Crystal, Symmetry, Theory, Volume [Å³/atom], measured
wurtzite CdS, P63mc, revPBE+D3, 24.9, volume = 25.12 Å³/atom (diffraction)
C15 ZrMo2, -, OFR2, 18.0, volume = 18.36 Å³/atom (diffraction)
antifluorite Rb2O, #225, r2SCAN+D3, 25.1, volume = 25.52 Å³/atom (diffraction)
orthorhombic La2ZrS5, #62, r2SCAN+D3, 21.8, "volume = 21.71 Å³/atom (100 K, diffraction)"
C15 ZrZn2, -, SCAN, 16.3, volume = 16.86 Å³/atom (diffraction)
blue bronze K3Mo10O30, -, rVV10, 14.3, volume = 14.08 Å³/atom (diffraction)
MoSi2-type Hf2Cu, I4/mmm, LAK, 19.4, volume = 18.64 Å³/atom (diffraction)
tetragonal HgF, #139, HSEsol, 18.2, volume = 18.25 Å³/atom (diffraction)